t-Te by PBE => volume 35.1 Å³/atom [measured: volume 33.99 Å³/atom (diffraction)]
high cristobalite (O₂Si) by PBEsol => calculated smallest direct gap 5.481 eV [measured: O2Si (P42/mnm): optical gap 8.75 eV (single crystal, 290 K, optical absorption threshold)]
Mg₇O₈Zn (#10) by HSE06@PBE => calculated band gap 5.46 eV
CInZr₂ MAX phase, -3% (0001) biaxial strain by r2SCAN => density of states within about 0.2 eV of the Fermi level 0.274 states/eV per atom, energy relative to the unstrained cell 32.84 meV/atom, mean in-plane stress, positive in tension -9.881 GPa
cubic perovskite FeO₃Sr by r2SCAN => density of states within about 0.2 eV of the Fermi level 0.162 states/eV per atom, spin polarisation near the Fermi level 17.88 %, shear modulus (Hill average) 104.6 GPa, Young's modulus (Hill average) 256.9 GPa, elastic constant C11 278.3 GPa, elastic constant C12 96.83 GPa
Au3Li (Pm-3m) by optB88-vdW => lowest optical phonon at the zone centre (negative if imaginary) 80.96 cm⁻¹
PdSeO3, sheet by PBE => electron affinity 4.08 eV
GeN₂OSi (#8), under uniaxial strain of -1.5% in the [010] direction by HSE06@PBE => calculated smallest direct gap 5.011 eV
Al2PSb (R3m), +1.2% shear strain between [1-100] and [11-20] by PBE (remark: doubtful: the gap is so narrow that the bands may be inverted) => electron effective mass 0.15 m_e
HfFe6Ge6 (P6/mmm) by PBE => density of states within about 0.4 eV of the Fermi level 0.844 states/eV per atom, spin polarisation near the Fermi level -21.13 %, largest spin moment on one atom 1.890 μB [measured: ordered moment 1.9 μB (for Fe, powder neutron diffraction at low temperature)]
HfO₄Zr (#88), under uniaxial strain of +0.5% in the [001] direction by PBE => electron effective mass 0.88 m_e
C₂HfZr (#166), -1% (0001) biaxial strain by PET-MAD-S 1.6 (machine-learned potential) => lowest optical phonon at the zone centre (negative if imaginary) 139.8 cm⁻¹
Al₅As₆In (#156), sheared by +2.4% between the [11̄00] and [112̄0] axes by PBEsol => hole mass (harmonic mean over directions) 0.239 m_e, energy relative to the unstrained cell 1.718 meV/atom, shear stress 0.965 GPa
CdTe by r2SCAN (remark: without LO-TO splitting) => highest zone-center phonon 136 cm-1 [measured: highest zone-centre phonon 141 cm⁻¹ (Raman scattering)]
InNTiZr (#187), -1.5% (0001) biaxial strain by PW91 => calculated band gap 0.00 eV
CInNb₂ MAX phase, -0.75% (112̄0) biaxial strain by PBEsol => volume 15.3 Å³/atom
ClNa, under uniaxial strain of -3% in the [111] direction by GW (G0W0 from PBE) => calculated smallest direct gap 8.044 eV [measured: unstrained ClNa (Fm-3m): band gap 8.7 eV (single crystal, direct)]
hexagonal-diamond Ge (#194), +1.2% (101̄0) biaxial strain by PET-OMat-S (machine-learned potential) => energy relative to the unstrained cell 2.487 meV/atom, mean in-plane stress, positive in tension 1.385 GPa
C₂Na₂Pt (#164) by MACE-MPA-0 (machine-learned potential) => formation energy -0.12 eV/atom
AsGa₃NP (#156) by PET-OMat-S (machine-learned potential) => volume 18.6 Å³/atom
GeO₄Si (#3), under uniaxial strain of -1.5% in the [001] direction by mBJ => electron effective mass 0.63 m_e
GaSb₃Se₄Te₂, two-dimensional (2D) nanosheet, +1% in-plane biaxial strain by PBEsol (remark: doubtful) => electron affinity 4.67 eV
O₆ReW, two-dimensional (2D) nanosheet by r2SCAN (remark: doubtful) => work function 5.96 eV
B2 CoFe, -2.4% (001) biaxial strain by MEAM (force field) => lowest optical phonon at the zone centre (negative if imaginary) 284.7 cm⁻¹
α-N₄Si₃ (#159), +0.5% (0001) biaxial strain by PBEsol => lattice constant a 7.813 Å, lattice constant c 5.619 Å, density 3.137 g/cm³, mean distance to the nearest neighbour 1.735 Å, shortest distance from Si to its first shell of neighbours 1.729 Å, longest distance from Si to its first shell of neighbours 1.756 Å [measured: unstrained N4Si3 (trigonal, P31c): density 3.17 g/cm³; unstrained N4Si3 (α, P31c): a = 7.759, c = 5.613 Å]
CuHfO₆ScTi (#146) by PBE (remark: doubtful) => electron effective mass 3.19 m_e
La₂Te₆W (#148), under an applied pressure of 1.5 GPa by PBEsol => density of states within about 0.2 eV of the Fermi level 0.700 states/eV per atom
GePb₂Te₃ (#156) by PBEsol => formation energy -0.26 eV/atom
S₂Ta, two-dimensional (2D) nanosheet by r²SCAN+SOC => work function 5.14 eV
AuGeLi₂ (#216) by PBE+D3(BJ) => density of states within about 0.2 eV of the Fermi level 0.251 states/eV per atom, mean Fermi velocity 9.947 10⁵ m/s
CdZnTe2 (R-3m), on the lattice of PbZnTe2 by PBEsol => density of states within about 0.2 eV of the Fermi level 0.510 states/eV per atom, mean Fermi velocity 5.174 10⁵ m/s
MoSe2, sheet by PBEsol => calculated smallest direct gap 1.570 eV